C15 V2Zr
functional: BLYP
average volume per atom: 17 Å³ per atom
experimental value: volume 17.09 Å³/atom (diffraction)

ordered Ba0.6Sr0.4TiO3 (space group C2/m)
functional: r2SCAN0
calculated minimum direct band gap: 4.49 eV
experimental value: Ba0.6Sr0.4TiO3 (alloy, Pm-3m): smallest direct gap 3.55 eV (film, optical transmission)

Ni3Ta (space group P2_1/m)
functional: r2SCAN
heat of formation: -0.3 eV/atom

cubic cesium silver bismuth bromide
functional: PBE0
highest phonon frequency as q → 0 including the nonanalytic term: 173 cm-1

hexagonal lanthanum oxysulfide (space group P-3m1)
functional: r2SCAN0
unit-cell parameter a: 4.046 Å
lattice constant c: 6.952 Å
experimental value: a = 4.04 Å (hexagonal)

diamond cubic Si (space group Fd-3m)
functional: revTPSS
unit-cell parameter a: 5.440 Å
experimental value: a = 5.43 Å (298 K)

GaY (space group Cmcm)
functional: BEEF-vdW
magnetic moment: 0.0 μ_B/atom

Bi2Sr2O5 (space group Pnma)
functional: PBE
unit-cell parameter a: 14.708 Å
lattice parameter b: 6.229 Å
lattice constant c: 7.747 Å
experimental value: a = 14.293, b = 6.172, c = 7.651 Å (XRD, on the paper's own axes)

Sr2CdGe2OS6 (space group P-421m)
functional: PBEsol
unit-cell parameter a: 9.594 Å
lattice constant c: 6.145 Å
experimental value: a = 9.592 Å (tetragonal)

calcite-type iron borate
functional: r2SCAN+U
heat of formation: -2.2 eV/atom

orthorhombic iron disilicide
functional: PBE
site-resolved spin magnetic moment of Fe: 0.00 μB

GdN (space group Fm-3m)
functional: AM05
magnetic moment: 3.5 μ_B/atom
experimental value: saturation moment per atom 3.3 μB (0 K)